Calculated properties

## alpha-PbO2-type TiO$_{2}$, (0 0 1) surface, 7.3 Å film
HSE06 results
ionisation energy: 7.70 eV
observed: TiO2 (P42/mnm): ionisation energy = 7.36 eV (single crystal, (001) face, photoelectron spectroscopy)

## Fe$_{2}$GaO$_{4}$ (Fd$\bar{3}$m)
rSCAN results
density of states within about 0.4 eV of the Fermi energy: 0.376 states/eV per atom
near-E$_{F}$ spin polarization: -100 %
highest spin moment of any atom: 3.919 Bohr magnetons

## HfSeTe (P3m1), sheet, 3 layers
LDA results
density of states within about 0.2 eV of the Fermi energy: 0.236 states/eV per atom

## WReS3Te (P21/m)
PBEsol results
density of states within about 0.4 eV of the Fermi energy: 0.377 states/eV per atom